First-principles data

MgGeN2 (space group #156) by PET-OMat-S (machine-learned potential) => average volume per atom 12.3 Å³/atom
Ti2PSn (space group #194) by rSCAN (remark: doubtful: it includes the strain energy of another functional's geometry) => enthalpy of formation -0.86 eV per atom
BiSb3Se2Te4 (space group #160), biaxially strained by -4.5% in the (0001) plane by DFT-LDA => average volume per atom 28.7 Å³/atom
SiC (space group #156), external pressure of 2 GPa by rev-vdW-DF2 => average volume per atom 10.8 Å³/atom [measured: SiC (R3m) at ambient pressure: volume 10.35 Å³/atom (diffraction)]
LaLuAl2O6 (space group #155), biaxially strained by +3% in the (0001) plane by DFT (PBE) (remark: doubtful) => electron effective mass m* 0.50 m0
Tl2BiSbSe4 (space group #12), biaxially strained by +1% in the (010) plane by DFT (PBEsol) => unit cell dimension a 15.09 Å, lattice parameter b 4.169 Å, c-axis length 7.343 Å, ρ 7.688 g/cm^3, mean nearest-neighbour distance 2.975 Å, minimum distance from Se to its nearest neighbors 2.891 Å
Mg4SnSiO8 (space group F-43m) by DFT (PBEsol) => static dielectric constant ε0 9.5
HfSSe (space group #11) by DFT (PBE) => computed min. direct gap 0.725 eV
TaWS2Se2 (space group #156), biaxially strained by -0.8% in the (0001) plane by PBE+D3(BJ) => computed VBM–CBM gap 0.00 eV
Pt2CoNi (space group #10) by DFT (PBEsol) => net magnetization 0.79 μB per atom
CsLi3S2 (space group #164) by PBE+U => computed VBM–CBM gap 2.72 eV
Pb2SnS4 (space group #40) by DFT (PBE) => enthalpy of formation -0.44 eV per atom
V4CN3 (space group #221), uniaxially strained by -2.4% along [001] by r2SCAN meta-GGA => computed VBM–CBM gap 0.00 eV
ScNbO4 (space group #65), biaxially strained by -2.4% in the (010) plane by DFT (PBE) => directionally averaged hole effective mass (harmonic mean) 2.224 m0, ΔE vs. the undeformed cell 26.12 meV per atom, mean in-plane normal stress in the tension-positive convention -14.95 GPa
InGa2AlO6 (space group #146) by HSE06@PBE => computed min. direct gap 4.097 eV
HfPtSe4 (space group #10), +1.5% axial strain along [001] at fixed cross-section by MACE-MPA-0+D3(BJ) (machine-learned potential) => ΔE vs. the undeformed cell 1.252 meV per atom, uniaxial tensile stress (negative in compression) 1.155 GPa
CrB2 (space group #194), at the lattice parameters of WB2 by MACE-MPA-0 (machine-learned potential) => B0 81 GPa [measured: unstrained CrB2 (P6/mmm): bulk modulus 228 GPa]
Cs4Cu6Te5 (space group #157), biaxially strained by +1.6% in the (11-20) plane by DFT (PBE) (remark: doubtful) => directionally averaged hole effective mass (harmonic mean) 4.445 m0
NiF2, isolated sheet by PW91+U => computed VBM–CBM gap 5.26 eV
SnBiSbS4 (space group I-4m2) by PET-OMAD-S+D3(BJ) (machine-learned potential) => average volume per atom 23.8 Å³/atom
Ta3NbAs3P (space group #5), biaxially strained by +0.8% in the (001) plane by DFT (PBE) => average volume per atom 17.4 Å³/atom
VNbO4 (space group Cmmm), -2.4% uniaxial strain along [100] by DFT (PBEsol) => longest V bond length in the first coordination shell 1.980 Å, strain averaged over the two transverse directions 0.583 %
W2SSe3, sheet by r2SCAN meta-GGA => computed min. direct gap 1.712 eV
Sc4GaN5 (space group #166) by DFT (PBE) (remark: doubtful: it includes the strain energy of another functional's geometry) => enthalpy of formation -1.58 eV per atom